Simulation summary

Formula	Symmetry	Case	expt.	Theory	Remark	Result
MgZnGeO₄	Imma	-	-	r2SCAN	-	mean electron effective mass 0.29 electron masses
zircon-type HfSiO₄	-	external pressure of 10 GPa	HfSiO4 (I41/amd) at ambient pressure: volume 10.73 Å³/atom (diffraction)	WC	-	volume 10.3 Å³ per atom
LaSnN	P4/nmm	-	-	r2SCAN	doubtful	resistivity at 300 K 62.3 μΩ cm
Sc₂HfCu	P4/mmm	-	-	LDA	-	density of states within about 0.2 eV of the Fermi level 0.981 states/eV per atom; mean Fermi velocity 2.943 10⁵ m/s
K₂YBiSe₂S₂	P2/m	-	-	PBEsol	-	mean electronic relative permittivity 6.594; long-wavelength refractive index (mean over directions) 2.568
Ba₂HfPtO₆	Fm3̄m	-	-	PBEsol	-	lowest optical phonon at the zone centre (negative if imaginary) 114.4 cm⁻¹; mean electronic relative permittivity 5.888; mean lattice thermal conductivity at 300 K 7.976 W/(m K); mean lattice thermal conductivity at 300 K with a single isotope of each element 8.016 W/(m K); long-wavelength refractive index (mean over directions) 2.427; birefringence (extraordinary less ordinary index) 0.000
hexagonal MoP	-	biaxial ε∥ = -1.5%, (112̄0) plane	-	LDA	-	density of states within about 0.2 eV of the Fermi level 0.380 states/eV per atom; mean Fermi velocity 6.362 10⁵ m/s; energy relative to the unstrained cell 9.991 meV/atom; mean in-plane stress, positive in tension -7.746 GPa
CaPdRhGe₂	I4̄m2	-	-	PBEsol	-	bulk modulus 108 GPa